Simulation summary

formula  symmetry  system  theory  remark  result  experiment
AlGa₃AsSbP₂  #25  -  PBEsol  -  compression modulus 72 GPa  -
CsH₂I  #59  -  PET-OMAD-S (machine-learned potential)  -  cell volume per atom 29 Å³/atom  -
Al₄CuPtY₂  #38  -  r2SCAN  -  cell volume per atom 19 Å³/atom  -
AgCuFr₂O₄  #38  +2% axial strain in the [100] direction  r2SCAN  -  lowest zone-center optical phonon frequency (negative if imaginary) 42.18 cm⁻¹  -
SnGe3S8  P-4  -  GLLB-SC  -  electron band mass 0.58 m₀  -
SnCsTe₃  #2  -  PBEsol  doubtful  ε_∞ (isotropic average) 10.07; orientationally averaged refractive index in the long-wavelength limit 3.174  -
antiperovskite InLa₃O  #221  +0.75% axial strain in the [110] direction  PBEsol  -  computed band gap 0.0 eV  unstrained InLa3O (perovskite, Pm-3m): band gap 0 eV (a metal, no gap)
BiAuOTe  #67  at p = 1.5 GPa  r2SCAN  -  a 5.716 Å; b-axis length 5.771 Å; unit cell dimension c 10.39 Å; ρ_calc 10.65 g/cm³; mean nearest-neighbor separation 2.515 Å  -
SnWMoS6  Cm  +1% uniaxial strain along [010]  r2SCAN+D3(BJ)  -  cell volume per atom 20 Å³/atom  -
InTl₃Ba₄As₄  #8  -  MACE-MPA-0+D3(BJ) (machine-learned potential)  -  cell volume per atom 33 Å³/atom  -
Al₃As₂Sb  #156  +2% biaxial (0001) strain at constant perpendicular cell length  HSE06  -  computed direct band gap 1.273 eV  -
InScY  #129  -  vdW-DF-cx  -  electronic density of states near the Fermi level (within about 0.2 eV) 1.443 states/eV per atom  -
Ag₂RuZr  #139  -  r2SCAN  -  electrical resistivity at 300 K 19 μΩ cm  -
HfTi5Mo2Ga4  C2/m  +1.6% biaxial strain in the (001) plane  PET-OMAD-S (machine-learned potential)  -  lowest zone-center optical phonon frequency (negative if imaginary) 65.23 cm⁻¹  -
Cd₂MgSTe₂  #156  -  MS-PBEl  -  computed band gap 1.1 eV  -
AlTiIrNb  #216  -  HSE06  not the ground state  electronic density of states near the Fermi level (within about 0.2 eV) 0.070 states/eV per atom; spin polarisation in the vicinity of the Fermi level 74.99 %; modulus of rigidity (Hill average) 101.8 GPa; Young's modulus E in the Hill approximation 260.4 GPa; C11 306.2 GPa; C12 141.1 GPa  -
In₂La₄CaSrN₂  #139  +2.4% axial strain in the [110] direction  CHGNet 0.3.0 (machine-learned potential)  -  lowest zone-center optical phonon frequency (negative if imaginary) -307.0 cm⁻¹  -
Cu₇Ag  #123  -  HSE12s  -  computed band gap 0.0 eV  -
GaAg₅Sr  #119  -  SCAN  -  electronic density of states near the Fermi level (within about 0.2 eV) 0.349 states/eV per atom  -
AgLiLa₄Mg₆  #42  -  r2SCAN  -  cell volume per atom 27 Å³/atom  -
FeCaO₄  #82  same cell size and shape as CaRuO₄  HSE06  -  computed direct band gap 3.048 eV; largest local spin magnetic moment μ_spin 1.487 μ_B  -
VB  #62  -  PBEsol  -  cell volume per atom 9 Å³/atom  VB (Cmcm): volume 9.16 Å³/atom (295 K, diffraction)
TaTiAl  #129  -  r2SCAN  -  ρ_calc 8.312 g/cm³; mean nearest-neighbor separation 2.777 Å; a 3.324 Å; unit cell dimension c 9.249 Å; mean Al-site bond distance (CN = 13) 2.967 Å  -
CdNa₂STe  #156  +1.12% [11̄00]/[0001] shear strain  DD-r2SCANH  -  computed direct band gap 2.821 eV  -